Calculated properties

Experiment gives NaV2O5 (Pmmn) a volume of 12.25 Å³/atom (295 K, diffraction). When NaV2O5 (Pmmn) is calculated with HSE06+D3, the volume is 11.6 A^3/atom.
In the lab, La4Cu6MnS10 (P-1) shows a volume of 19.36 Å³/atom (diffraction). When La4Cu6MnS10 (P-1) is calculated with r²SCAN, the volume is 19.4 A^3/atom.
When UAs2 (P4/nmm) is measured, the volume is 21.15 Å³/atom (diffraction). We ran revPBE+D3 on UAs2 (P4/nmm) and found that its volume is 19.9 A^3/atom.
As measured, LaCu2 (P6/mmm) has a volume of 20.81 Å³/atom (diffraction). When LaCu2 (P6/mmm) is calculated with AM05, the volume is 19.9 A^3/atom.
Experiment gives TaB2 (P6/mmm) a volume of 8.93 Å³/atom (diffraction). When AlB2-type TaB2 (P6/mmm) is calculated with optB86b-vdW, the volume is 9.2 A^3/atom.
Experimentally, RhPb (P6/mmm) has a volume of 20.61 Å³/atom (diffraction). We ran r2SCAN+D4 on RhPb (P6/mmm) and found that its volume is 20.7 A^3/atom.
When SnSe2 (P-3m1) is measured, the volume is 25.74 Å³/atom (diffraction). We ran PET-MAD (a learned potential that was trained on r2SCAN), at its own relaxed structure and not DFT's on 1T-SnSe2 (P-3m1) and found that its volume is 27.1 A^3/atom.
As measured, FeP4 (C2221) has a volume of 14.13 Å³/atom (diffraction). When alpha-FeP4 (P21/c) is calculated with OFR2, the volume is 14.3 A^3/atom.
In the lab, YAu (Pm-3m) shows a volume of 22.54 Å³/atom (diffraction). We ran vdW-DF3-opt2 on B2 YAu and found that its volume is 22.8 A^3/atom.
When AlI3 (P21/c) is measured, the volume is 41.17 Å³/atom (diffraction). When AlI3 (P21/c) is calculated with LDA, the volume is 37.3 A^3/atom.
In experiments on PbMoO4 (I41/a), the volume is 14.90 Å³/atom (diffraction). We ran revPBE+D3 on scheelite-type PbMoO4 (remark: D3 may have made this false) and found that its volume is 15.2 A^3/atom.
We ran r²SCAN on Li2EuGeS4 (I-42m) and found that its volume is 20.5 A^3/atom.